When ilmenite-type NiMnO<sub>3</sub> is calculated with a Pourbaix diagram (r2SCAN+rVV10, with tabulated energies of ions and oxides), the maximum percentage of non-O, non-H atoms lost to dissolution or gas evolution at pH 14 from 0.6 to 1.5 V is 50 %, the volume of O-bearing solid corrosion products normalised to the parent volume where the parent is least stable in the 0.6 to 1.5 V window at pH 14 is 0.6 and the max. ΔG<sub>pbx</sub> (pH 14, 0.6 to 1.5 V) is 0.15 eV/atom.
We ran a Pourbaix diagram (r2SCAN+U, with tabulated energies of ions and oxides) on Ni<sub>12</sub>Fe<sub>11</sub>TiO<sub>32</sub> [R-3m, #166] and found that its maximum percentage of non-O, non-H atoms lost to dissolution or gas evolution at pH 14 from 0.6 to 1.5 V is 27 %, its volume of O-bearing solid corrosion products normalised to the parent volume where the parent is least stable in the 0.6 to 1.5 V window at pH 14 is 0.8 and its max. ΔG<sub>pbx</sub> (pH 14, 0.6 to 1.5 V) is 0.05 eV/atom.